{"formula": "Rb2PdO2", "sg": "Immm", "xc": "DFT-r2SCAN", "volume per atom [Å^3/atom]": 18.0}
{"formula": "Mg2STe", "sg": "I-42d", "case": "at 1 GPa", "xc": "vdW-DF3-opt2", "volume per atom [Å^3/atom]": 27.1}
{"formula": "orthorhombic CClN", "sg": "Pmmn, No. 59", "case": "at 6 GPa", "xc": "DFT (LDA)", "volume per atom [Å^3/atom]": 13.7, "experiment": "CClN (Pmmn) at ambient pressure: volume = 21.63 Å³/atom (diffraction)"}
{"formula": "rutile SnO2", "sg": "P42/mnm", "case": "-1.2% biaxial strain in the (100) plane", "xc": "DFT-HSE06", "volume per atom [Å^3/atom]": 11.9, "experiment": "unstrained SnO2 (P42/mnm): volume = 11.92 Å³/atom (diffraction)"}
{"formula": "tetragonal PbSe2", "sg": "I4/mcm, No. 140", "case": "+0.75% biaxial strain in the (001) plane", "xc": "DFT (LDA)", "volume per atom [Å^3/atom]": 25.5}
{"formula": "trigonal K3NaMoWO8", "sg": "P3m1, No. 156", "case": "+0.5% uniaxial strain along [11-20]", "xc": "MACE-MPA-0 (machine-learned potential)", "remark": "doubtful: the cells may differ in a second way, such as a distortion that only some of them made, so their differences needn't come from the stated change", "volume per atom [Å^3/atom]": 18.7}
{"formula": "monoclinic TlVBr6", "sg": "C2/m, No. 12", "xc": "DFT-PBEsol", "volume per atom [Å^3/atom]": 31.7}
{"formula": "orthorhombic Ta3Nb2Mo", "sg": "Cmmm, No. 65", "xc": "DFT-PBEsol", "volume per atom [Å^3/atom]": 17.1}
{"formula": "rhombohedral SiO2", "sg": "R32, No. 155", "xc": "DFT-r2SCAN", "volume per atom [Å^3/atom]": 16.0, "experiment": "SiO2 (P3121): volume = 12.62 Å³/atom (diffraction)"}
{"formula": "WMo2O8", "sg": "P-3m1", "case": "+3% biaxial strain in the (0001) plane", "xc": "r2SCAN+rVV10", "volume per atom [Å^3/atom]": 14.6}
{"formula": "zinc-blende CdSe", "sg": "F-43m, No. 216", "case": "-1.5% uniaxial strain along [110]", "xc": "N12", "volume per atom [Å^3/atom]": 28.3, "experiment": "unstrained CdSe (P63mc): volume = 28.05 Å³/atom (diffraction)"}
{"formula": "tetragonal Zn2GaPN4", "sg": "I-4, No. 82", "xc": "PET-MAD-S 1.6 (machine-learned potential)", "volume per atom [Å^3/atom]": 10.6}
{"formula": "trigonal InAl3SbAs3", "sg": "P3m1, No. 156", "case": "+1.5% biaxial strain in the (10-10) plane", "xc": "DFT (LDA)", "volume per atom [Å^3/atom]": 25.4}
{"formula": "tetragonal Y6InAgZn4", "sg": "I4/mmm, No. 139", "xc": "DFT (LDA)", "volume per atom [Å^3/atom]": 21.8}
{"formula": "monoclinic Be2Si2P3As", "sg": "C2, No. 5", "xc": "PET-OMAD-S (machine-learned potential)", "volume per atom [Å^3/atom]": 17.0}
{"formula": "rhombohedral Sn7Si", "sg": "R3m, No. 160", "case": "+1.5% biaxial strain in the (11-20) plane", "xc": "DFT-HSE06", "volume per atom [Å^3/atom]": 33.8}
{"formula": "rhombohedral Zn2HfSiO6", "sg": "R3, No. 146", "xc": "DFT-PBEsol", "volume per atom [Å^3/atom]": 9.9}
{"formula": "tetragonal SrGaAlS4", "sg": "P4/nbm, No. 125", "xc": "r2SCAN+rVV10+SOC", "volume per atom [Å^3/atom]": 23.3}
{"formula": "trigonal TiTa3Nb2C3", "sg": "P3m1, No. 156", "xc": "DFT (LDA)", "volume per atom [Å^3/atom]": 13.2}
{"formula": "monoclinic ScSbO4", "sg": "P21/c, No. 14", "xc": "DFT-r2SCAN", "volume per atom [Å^3/atom]": 11.8}
{"formula": "orthorhombic Ti2WSi6", "sg": "C222, No. 21", "xc": "SCAN+rVV10", "volume per atom [Å^3/atom]": 13.6}
{"formula": "cubic Cu3Ni", "sg": "Fm-3m, No. 225", "xc": "DFT-r2SCAN", "volume per atom [Å^3/atom]": 11.2}
{"formula": "RbAgSnCl6", "sg": "P312", "xc": "DFT (LDA)", "volume per atom [Å^3/atom]": 29.3}
{"formula": "orthorhombic Zr2SnGeO8", "sg": "Cmmm, No. 65", "xc": "DFT-r2SCAN", "volume per atom [Å^3/atom]": 11.8}